Calculated properties

formula  symmetry  observed  method  result
NaSmP2S6  P21/c  -  r2SCAN+D3  formation enthalpy -1.1 eV/atom
L12 Zr3Al  -  -  vdW-DF3-opt2  formation enthalpy -0.3 eV/atom
defect chalcopyrite zinc indium telluride  -  -  BLYP  formation enthalpy -0.5 eV/atom
CsSc(SeO3)2  Pnma  a = 17.48, b = 5.604, c = 6.992 Å (298 K, diffraction, on the paper's own axes)  r2SCANh  cell parameter a 17.589 Å; length of lattice vector b 5.617 Å; lattice parameter c 7.013 Å